Simulation summary

At the rVV10 level, SnIn4Te7 (space group No. 164) shows a cell volume per atom of 32.6 A^3/atom.
According to DFT (r2SCAN), HfRhNiCu (space group Pmmm) (+1.6% biaxial strain in the (001) plane) has a cell volume per atom of 14.0 A^3/atom.
In experiments on GeS2 (I-42d), the volume is 22.88 Å³/atom (diffraction). At the DFT (r2SCAN) level, GeS2 (space group P41212) shows a cell volume per atom of 24.0 A^3/atom.
According to DFT (LDA), PSeCl (space group No. 156) has a cell volume per atom of 20.7 A^3/atom.
According to DFT (r2SCAN), NaAg4Cl5 (space group I4/mmm) (-0.75% uniaxial strain along [001]) has a cell volume per atom of 21.4 A^3/atom.
At the MS1 level, TiRu2 (space group No. 227) shows a cell volume per atom of 15.1 A^3/atom.
At the hybrid DFT (HSE06) level, CdAlSbSe (space group No. 160) (-2% (0001) biaxial strain) shows a cell volume per atom of 28.2 A^3/atom.
At the hybrid DFT (HSE06) level, LuCo4Au (space group No. 216) shows a cell volume per atom of 14.8 A^3/atom.
At the hybrid DFT (HSE06) level, Al3In2NAs4 (space group No. 44) shows a cell volume per atom of 21.8 A^3/atom.
According to DFT (LDA), Ga4NP2As (space group No. 160) has a cell volume per atom of 18.1 A^3/atom.
In the lab, unstrained VPt (P4/mmm) shows a volume of 14.08 Å³/atom (diffraction). At the r²SCAN-L level, VPt (space group P4/mmm) (-2% biaxial strain in the (001) plane) shows a cell volume per atom of 13.9 A^3/atom.
According to PET-MAD-S 1.6 (machine-learned potential), NbWHfC3 (space group No. 156) has a cell volume per atom of 14.2 A^3/atom.
At the hybrid DFT (HSE06) level, BaBi2S2O4 (space group C2) shows a cell volume per atom of 20.3 A^3/atom.
At the r²SCAN+D3(BJ) level, LiSc2BiO6 (space group No. 146) shows a cell volume per atom of 12.0 A^3/atom.
In experiments on unstrained Sr2RuH6 (Fm-3m), the volume is 12.19 Å³/atom (diffraction). According to r²SCAN+D3(BJ)-ATM, Sr2RuH6 (space group No. 225) (+3% (001) biaxial strain) has a cell volume per atom of 12.5 A^3/atom.
At the GFN1-xTB (tight binding) level, Al3InNP3 (space group No. 8) shows a cell volume per atom of 20.3 A^3/atom.
According to EAM (force field), W2NiAl3 (space group No. 166) (uniaxial [0001] strain of -3%) (remark: doubtful: it relaxed to a cell whose proportions differ from the given one's by over 8%) has a cell volume per atom of 15.1 A^3/atom.
According to MACE-MPA-0+D3(BJ) (machine-learned potential), Ga4SeS3 (space group Cm) has a cell volume per atom of 22.9 A^3/atom.
At the GFN1-xTB (tight binding) level, 1T-niobium disulfide (remark: doubtful: it relaxed to a cell whose proportions differ from the given one's by over 8%) shows a cell volume per atom of 15.3 A^3/atom.
At the DFT (PBEsol) level, SrAg2P (space group I-4m2) shows a cell volume per atom of 23.0 A^3/atom.
According to r²SCAN+rVV10, TiRh2Li (space group No. 123) has a cell volume per atom of 13.3 A^3/atom.
At the HISS level, KMg2Cd2P3 (space group No. 166) shows a cell volume per atom of 23.8 A^3/atom.
As measured, AuAl2 (Fm-3m) has a volume of 18.00 Å³/atom (diffraction). At the DFT (r2SCAN) level, purple plague (AuAl2) (space group No. 225) shows a cell volume per atom of 18.1 A^3/atom.
At the DFT (LDA) level, NiWTe (space group No. 156) shows a cell volume per atom of 16.5 A^3/atom.
According to MACE-MPA-0 (machine-learned potential), HfTi2Ag2NiAl3 (space group Amm2) has a cell volume per atom of 16.4 A^3/atom.
At the hybrid DFT (HSE06) level, La2TiNbGe2 (space group No. 115) shows a cell volume per atom of 23.8 A^3/atom.
At the DFT (PBEsol) level, K6H4IBr (space group No. 12) shows a cell volume per atom of 27.8 A^3/atom.
At the MACE-MPA-0 (machine-learned potential) level, AgZn5 (space group No. 189) shows a cell volume per atom of 15.2 A^3/atom.
According to hybrid DFT (HSE06), LiZrIrNi (space group F-43m) has a cell volume per atom of 14.6 A^3/atom.
According to MACE-MPA-0 (machine-learned potential), InGaPSb (space group P3m1) has a cell volume per atom of 28.2 A^3/atom.
At the hybrid DFT (HSE06) level, CaMn2Si2N (space group I4/mmm) (remark: not the ground state; doubtful) shows a cell volume per atom of 16.1 A^3/atom.
At the r²SCAN+SOC level, Mo3Rh (space group Pm-3n) shows a cell volume per atom of 15.2 A^3/atom.